First-principles data

1. Pb3Ge3S2Se4 in P-3m1: PBEsol volume 23.8 Å³/atom
2. AlGaPt2Rh in Cmmm, no. 65, -1.2% biaxial strain in the (100) plane: PBEsol volume 14.3 Å³/atom
3. C2N2VW3 in P3m1, no. 156: r2SCAN volume 9.9 Å³/atom
4. AsFeO4 in C2, no. 5: PBEsol volume 18.3 Å³/atom [expt.: AsFeO4 (P21/c): volume 12.36 Å³/atom (diffraction)]
5. Ba2O6SeZn in Fm-3m, no. 225, +1.2% uniaxial strain along [001]: PBEsol volume 12.6 Å³/atom
6. RbIrPO6 in P312: PBEsol (remark: doubtful) volume 14.5 Å³/atom
7. AlSbSc2 in Cmcm, no. 63: PBEsol volume 22.8 Å³/atom
8. GaSiZr4 in I422, no. 97, at 6 GPa: PET-OMAD-S (machine-learned potential) volume 18.3 Å³/atom
9. InAl2Sb3 in Imm2: PBEsol volume 31.0 Å³/atom
10. Mo5Ta2 in I4/mmm, no. 139: HSE06 volume 16.0 Å³/atom
11. Nb7Mo in P4/mmm: SevenNet-0 (machine-learned potential) volume 18.0 Å³/atom
12. NO2 in P-1, no. 2, at 6 GPa: HSE06+D3 volume 10.4 Å³/atom [expt.: NO2 (P21/c) at ambient pressure: volume 13.54 Å³/atom (228 K, diffraction)]
13. Co3V in P6_3/mmc, no. 194, +1.5% biaxial strain in the (0001) plane: MEAM (force field) volume 11.4 Å³/atom [expt.: unstrained Co3V (P6/mmm): volume 11.21 Å³/atom (diffraction)]
14. CoNi6Sb in P4/mmm, no. 123, -0.5% biaxial strain in the (110) plane: PET-OMat-S (machine-learned potential) volume 11.8 Å³/atom
15. As2NaSn2 in R-3m, no. 166, -1.5% uniaxial strain along [1-100]: PET-MAD-S 1.6 (machine-learned potential) volume 25.4 Å³/atom [expt.: unstrained As2NaSn2 (R-3m): volume 25.55 Å³/atom (diffraction)]
16. A15 IrMo3: PBEsol volume 15.1 Å³/atom
17. Sc4IrAg2Zn in R-3m, at 4 GPa: HSE06 volume 18.2 Å³/atom
18. ordered Ga0.6Al0.4P0.8Sb0.2 in R3m, no. 160: GFN1-xTB (tight binding) volume 23.1 Å³/atom
19. FeS3U in Cmcm, no. 63: PBEsol volume 15.8 Å³/atom
20. alpha-Y: SCAN volume 33.2 Å³/atom [expt.: volume 33.18 Å³/atom (diffraction)]
21. MgPd5Cd2 in I4/mmm: r2SCAN+rVV10 volume 15.8 Å³/atom
22. TiMoSi6C8 in R3m, at 15 GPa: r2SCAN volume 10.3 Å³/atom
23. In4Al2Sb3As3 in P-4m2, -1.2% biaxial strain in the (001) plane: r2SCAN volume 29.4 Å³/atom
24. Al2MoTi3 in Cmmm, no. 65, +1.5% biaxial strain in the (100) plane: EAM (force field) volume 17.8 Å³/atom